{"formula": "rhombohedral rubidium lead bromide", "sg": "R3̄, No. 148", "xc": "HSE06", "calculated bandgap energy [eV]": 4.20}
{"formula": "trigonal GeHfTe₄", "sg": "P3̄m1, No. 164", "xc": "r²SCAN+rVV10", "atomic volume [Å³ per atom]": 30.0, "expt.": "GeHfTe4 (Cmc21): volume = 29.03 Å³/atom (290 K, diffraction)"}